Computed values

compound	symmetry	case	theory	remark	result	observed
CuGaTe2	P-4m2	-	B1WC	-	threshold energy for strong absorption (10 per micrometer) 1.706 eV; reflectivity at 589 nm 34.21 %; index of refraction n for 589 nm light 3.495; extinction coefficient at 589 nm 1.021; index of refraction n for 193 nm light 1.681; extinction coefficient at 193 nm 1.943	CuGaTe2 (I-42d): refractive index 2.83 (at 2480 nm)
NiCu₃	Pmm2	with the lattice vectors of AuCu₃	PBEsol	-	reflectivity at 589 nm 65.16 %; index of refraction n for 589 nm light 2.068; extinction coefficient at 589 nm 3.785; index of refraction n for 193 nm light 0.952; extinction coefficient at 193 nm 1.530	-
Pb2MnGa2O6	R-3m	at 5 GPa	SCAN	-	near-Fermi-level density of states (DOS, window half-width ≈ 0.4 eV) 0.258 states/eV per atom; spin polarization near the Fermi level 61.86 %; highest spin moment of any atom 4.157 Bohr magnetons	-
C₃₀H₃₆Br₂N₂O₄	P1̄	under 1.5 GPa pressure	rVV10	doubtful: the cell isn't fully relaxed	volume 8.4 Å³/atom	C30H36Br2N2O4 (P-1) at ambient pressure: volume 9.52 Å³/atom (153 K, diffraction)
Sr2TiRuO6	Fm-3m	-	SCAN+rVV10	-	volume 11.9 Å³/atom	-
TiTa₂NiSi₄	Pm	-	r2SCAN	-	volume 14.6 Å³/atom	-
SrAg₃Al₂	P6/mmm	uniaxial [0001] strain of +3%, laterally clamped	r2SCAN+rVV10	-	near-Fermi-level density of states (DOS, window half-width ≈ 0.2 eV) 0.433 states/eV per atom; uniaxial stress (+ tensile, − compressive) 3.762 GPa	-
Mo₂VSi₂	P4/mbm	ε_biax = +2.4% in the (001) plane	LAK	-	near-Fermi-level density of states (DOS, window half-width ≈ 0.2 eV) 0.703 states/eV per atom	-
Ga₅Al₃Se₇S	P3m1	under 1.5 GPa pressure	r2SCAN	-	conduction-band effective mass 0.60 m_e	-
MgVO₃	Cmcm	(100) biaxial strain, ε∥ = +2.4%, ε⊥ = 0	PBEsol	-	highest spin moment of any atom 0.699 Bohr magnetons; E_strain 13.62 meV per atom; avg. in-plane stress (+ = tension) 6.380 GPa	-
Sr₃Ca₃HfO₈	C2/m	uniaxial strain ∥ [001]: +1%	HSE06	-	theoretical Eg 5.43 eV	-
Na₂LiCu₃C₆	R32	with the lattice vectors of Na₂LiAu₃C₆	PBEsol	-	median of the energy distribution of optical transitions 4.551 eV	-
NbZrW2C4	P-1	-	r2SCAN	-	near-Fermi-level density of states (DOS, window half-width ≈ 0.4 eV) 0.358 states/eV per atom; energy relative to the P2/m ordering 25.67 meV per atom	-
ordered In₀.₅Al₀.₅O	Cm	-	r2SCAN	doubtful: it relaxed to a cell whose proportions differ from the given one's by over 8%	volume 17.0 Å³/atom	-
C₂H₈N₂	P2₁/c	under 2 GPa pressure	evGW0@r2SCAN	-	theoretical Eg 7.48 eV	-
C2H4O2	Pna21	-	r2SCAN+D3(BJ)	-	volume 8.9 Å³/atom	-